{"compound": "UFe₂P₂ (uranium iron phosphide)", "space_group": "I4/mmm", "system": "point defect Nb_U, 1 in 5", "method": "r²SCAN", "remark": "doubtful: the cells may be in different spin or electronic states, so their differences needn't come from the stated change", "density of states within about 0.4 eV of the Fermi level [states/eV per atom]": 0.644, "spin polarisation near the Fermi level [%]": 15.00, "net spin moment of the cell [μB]": 5.208, "largest spin moment on one atom [μB]": 1.773}
{"compound": "HfS (hafnium monosulfide)", "space_group": "I4₁md", "system": "(110) face, 11.9 Å film", "method": "BEEF-vdW", "work function [eV]": 3.23}
{"compound": "NaO2", "space_group": "Pa-3", "system": "(001) surface, 10.9 Å film", "method": "r²SCAN", "ionization energy [eV]": 4.26}
{"compound": "Al4CO4", "space_group": "Cmc21", "method": "r²SCAN", "volume [Å³/atom]": 12.4, "experiment": "volume 12.46 Å³/atom (diffraction)"}